First-principles data

crystal & symmetry & functional & result & observed \\
\hline
Sc$_3$MgH$_4$ & P4/mmm & PBE & theoretical density 2.65 g/cm³; decomposition energy (negative if stable) 10 meV atom⁻¹; cohesive energy 3.37 eV per atom; density of states at the Fermi level 0.45 per eV per atom & - \\
NdCu2Si2 & I4/mmm & r2SCAN & average volume per atom 16 Å³ per atom & - \\
CsBF$_4$ & I4$_1$/amd & r2SCAN & enthalpy of formation -3.3 eV per atom & CsBF4 (Pnma): formation enthalpy -1888 kJ/mol, or -3.261 eV/atom (298.15 K, National Bureau of Standards critical evaluation of thermochemical measurements) \\
Cu$_3$PaS$_4$ & P$\bar{4}$3m & HSE06 & theoretical direct gap E$_g$^dir 1.56 eV & - \\